Simulation summary

Calculations on cubic ZrO₂ (at 2 GPa) with DFT-PBEsol yield a volume of 11 A^3/atom. In experiments on ZrO2 (Fm-3m) at ambient pressure, the volume is 11.34 Å³/atom (diffraction). With PBE+D3(BJ), we obtain for Hf2Se3Te (P3m1) (P3m1 order with 25% unlike pairs) a volume of 25 A^3/atom. Calculations on Si2GeN4 (P21/m) (-1.2% biaxial strain in the (100) plane) with DFT-PBEsol yield a volume of 11 A^3/atom. With PET-OMat-S (machine-learned potential), we obtain for monoclinic intermetallic Ag₄PdCuSn₂ (Pm, monoclinic) (+0.75% biaxial strain in the (001) plane) a volume of 18 A^3/atom. Calculations on trigonal MoWCrN₃ (molybdenum tungsten chromium nitride) (P3m1, trigonal) with DFT-r2SCAN (remark: doubtful: the cells may be in different spin or electronic states, so their differences needn't come from the stated change) yield a volume of 10 A^3/atom. Calculations on rhombohedral Zr₆NbN₇ (zirconium niobium nitride) (R3̄m, rhombohedral) with MACE-MPA-0 (machine-learned potential) yield a volume of 12 A^3/atom. With DFT-PBEsol, we obtain for TaVN2 (P4/mmm) a volume of 10 A^3/atom. Calculations on tetragonal RbCuMnN₂ (rubidium copper manganese nitride) (P4̄m2, tetragonal) (at 3 GPa) with PET-OMat-S (machine-learned potential) yield a volume of 16 A^3/atom.